DFT results

According to PBEsol, GdIn4 (space group P21/m, monoclinic) has a bulk modulus of 56 GPa.
At the PBEsol level, CsClF6 (space group R-3m, rhombohedral) shows a bulk modulus of 10 GPa.
At the PET-OMat-S (machine-learned potential) level, Mg3La3Pt2Pd (space group P-62m, hexagonal) shows a bulk modulus of 65 GPa.
At the SevenNet-l3i5 (machine-learned potential) level, La3Pt2CuIn3 (space group P-62m, hexagonal) shows a bulk modulus of 78 GPa.
At the PBEsol level, ZnPbTe2 (space group P4/mmm, tetragonal) shows a bulk modulus of 49 GPa.
According to PET-OMat-S (machine-learned potential), CuPbSiP3 (space group Cm, monoclinic) has a bulk modulus of 68 GPa.
According to PET-OMat-S (machine-learned potential), Mn2Rh3Sb (space group P-3m1) has a bulk modulus of 168 GPa.
According to PBEsol, Ti6CoAg (space group I4/mmm) has a bulk modulus of 135 GPa.
At the PBEsol level, W3Pb (space group Pm-3n, cubic) (constrained to the W3Ge lattice) shows a bulk modulus of 405 GPa.
At the PET-MAD-S 1.6 (machine-learned potential) level, Ba2CaMgCd2N2As2 (space group Cm, monoclinic) shows a bulk modulus of 58 GPa.
According to r2SCAN, MoP2 (space group Pa-3) has a bulk modulus of 120 GPa. Measurements on MoP2 (Cmc21) find a bulk modulus of 238 GPa (equation-of-state fit to compression data).
At the PET-OMat-S (machine-learned potential) level, Zr4MnCu (space group P4/mmm, tetragonal) shows a bulk modulus of 106 GPa.
At the PET-OMat-S+D3(BJ) (machine-learned potential) level, Cd3Mg3S2Te4 (space group Pm, monoclinic) shows a bulk modulus of 42 GPa.
At the r2SCAN level, AuRh7 (space group Fm-3m, cubic) (remark: doubtful) shows a bulk modulus of 261 GPa.
At the MACE-MPA-0 (machine-learned potential) level, Ag2ZnSiTe4 (space group I-42m, tetragonal) shows a bulk modulus of 39 GPa.
At the HSE06 level, GaN4 (space group C2/m, monoclinic) shows a bulk modulus of 145 GPa.
At the PET-OMat-S (machine-learned potential) level, Ta3Ru (space group Pm-3n, cubic) shows a bulk modulus of 214 GPa.
According to r2SCAN, Sc5SeTe4 (space group R-3m, rhombohedral) has a bulk modulus of 70 GPa.
According to r2SCAN+D3(BJ), Al2SeS (space group P21/m, monoclinic) (remark: doubtful) has a bulk modulus of 32 GPa.
According to LDA, MnCo7 (space group P-6m2, hexagonal) (remark: doubtful) has a bulk modulus of 259 GPa.
At the PET-MAD-S 1.6 (machine-learned potential) level, In3Ga3Sb2As4 (space group P3m1, trigonal) shows a bulk modulus of 52 GPa.
According to MACE-MPA-0 (machine-learned potential), MgHgGe2As4 (space group I-4, tetragonal) has a bulk modulus of 52 GPa.
According to MEAM (force field), Cr3FeCo4 (space group I4/mmm) has a bulk modulus of 202 GPa.
At the MACE-MPA-0 (machine-learned potential) level, ilmenite-type LiNbO3 (space group R-3) shows a bulk modulus of 75 GPa. In experiments on LiNbO3 (R3c), the bulk modulus is 112 GPa.